DFT results

- β-GaS (P6_3/mmc, No. 194), arsenic on the sulfur site, on 1 of 16 sublattice sites: HSE06 computed widest gap near the Fermi level 1.434 eV, computed gap between filled and empty levels 0.086 eV, net spin moment of the cell 0.997 μB, largest spin moment on one atom 0.239 μB; vs observed: undoped GaS (beta polytype, hexagonal, P63/mmc): band gap 2.59 eV (77 K)
- Hf2N2S (Immm), neutral S vacancy, 25-atom cell: PBE computed widest gap near the Fermi level 0.971 eV, computed gap between filled and empty levels 0.595 eV
- tetragonal InAl2P3 (I-4m2, No. 119): PBEsol computed widest gap near the Fermi level 1.420 eV, computed gap between filled and empty levels 1.420 eV
- cotunnite-type CaH2 (Pnma, No. 62): PBE computed widest gap near the Fermi level 3.023 eV, computed gap between filled and empty levels 3.023 eV
- rhombohedral YAlO3 (R32, No. 155), germanium on the aluminum site, on 1 of 8 sublattice sites: PBE computed widest gap near the Fermi level 1.817 eV, computed gap between filled and empty levels 0.397 eV
- trigonal Ga2AlN3 (P3m1, No. 156): revPBE+D3 computed widest gap near the Fermi level 2.496 eV, computed gap between filled and empty levels 2.496 eV; vs observed: Ga2AlN3 (alloy, P63mc): band gap 4.09 eV (film, photoluminescence peak)
- sinoite (Si2N2O): HSE06@PBE computed widest gap near the Fermi level 6.505 eV, computed gap between filled and empty levels 6.505 eV
- rhombohedral MgGeN2 (R3m, No. 160), neutral interstitial germanium, calculated in a cell of 28 atoms: r²SCAN computed widest gap near the Fermi level 1.389 eV, computed gap between filled and empty levels 1.389 eV; vs observed: MgGeN2 (Pna21): band gap 4.28 eV (film, optical transmittance)
- Al2PAs (P-4m2), neutral As vacancy, 32-atom cell: PBE computed widest gap near the Fermi level 0.354 eV, computed gap between filled and empty levels 0.000 eV
- wurtzite AlN (P63mc), neutral N-on-Al antisite, 36-atom cell: PBE0@PBE (remark: doubtful) computed widest gap near the Fermi level 2.799 eV; vs observed: undoped AlN (2H, P63mc): band gap 6.2 eV (300 K)
- rock-salt ScN, neutral scandium vacancy, calculated in a cell of 54 atoms: PBE computed widest gap near the Fermi level 0.260 eV, computed gap between filled and empty levels 0.000 eV; vs observed: undoped ScN (rock salt, Fm-3m): band gap 1.2 eV (ARPES)
- tetragonal InGaN2 (I-42d, No. 122): HSE06 computed widest gap near the Fermi level 1.487 eV, computed gap between filled and empty levels 1.487 eV; vs observed: In0.5Ga0.5N (alloy, wurtzite, P63mc): band gap 1.75 eV (film, 295 K, optical absorption)
- tetragonal Zn4SSeTe2 (P-42m, No. 111), neutral tellurium-on-sulfur antisite, calculated in a cell of 32 atoms: HSE06@PBE computed widest gap near the Fermi level 1.918 eV, computed gap between filled and empty levels 1.918 eV
- monoclinic ScInAl2N4 (P2/m, No. 10), neutral indium-on-aluminum antisite (site 1 of 2), calculated in a cell of 32 atoms: MS2 computed widest gap near the Fermi level 2.005 eV, computed gap between filled and empty levels 2.005 eV
- tetragonal Ba2HfZrO6 (P4/mmm, No. 123), neutral oxygen vacancy (next to 2 Hf), calculated in a cell of 30 atoms: HSE06@PBE computed widest gap near the Fermi level 3.558 eV, computed gap between filled and empty levels 1.170 eV
- W2Mo2Se7Te (P3m1): LDA computed widest gap near the Fermi level 0.462 eV, computed gap between filled and empty levels 0.462 eV
- trigonal SnSiC2 (P3m1, No. 156): RPBE computed widest gap near the Fermi level 1.191 eV, computed gap between filled and empty levels 1.191 eV
- SnBr2 (Pnma), neutral Sn vacancy, 24-atom cell: LDA computed widest gap near the Fermi level 1.087 eV, computed gap between filled and empty levels 1.081 eV; vs observed: undoped SnBr2 (Pnma): band gap 3.4 eV (powder, 300 K, diffuse reflectance)
- wurtzite CdS: vdW-DF-cx computed widest gap near the Fermi level 1.279 eV, computed gap between filled and empty levels 1.279 eV; vs observed: band gap 2.42 eV
- triclinic Al2TaNbN4O2 (P1, No. 1), neutral oxygen vacancy (next to 1 Al and 1 Ta), calculated in a cell of 30 atoms: PBE computed widest gap near the Fermi level 1.693 eV, computed gap between filled and empty levels 1.693 eV
- In2SeS, neutral sulfur vacancy in a sheet, calculated in a cell of 36 atoms: HSE03 computed widest gap near the Fermi level 1.309 eV, computed gap between filled and empty levels 1.309 eV
- c-BN, zinc on the boron site, 3.7% Zn doping: PBE+D3 computed widest gap near the Fermi level 3.944 eV, computed gap between filled and empty levels 0.000 eV; vs observed: undoped BN (cubic, F-43m): band gap 6.4 eV
- hexagonal Mg2ZnO3 (P-6m2, No. 187), copper on the magnesium site (site 2 of 3), 8.33% Cu doping: HSE06 computed widest gap near the Fermi level 3.604 eV, computed gap between filled and empty levels 3.604 eV, net spin moment of the cell 1 μB, largest spin moment on one atom 0.743 μB
- rhombohedral Sc2YInO6 (R3, No. 146), neutral interstitial indium, calculated in a cell of 40 atoms: PBEsol computed widest gap near the Fermi level 1.468 eV, computed gap between filled and empty levels 0.321 eV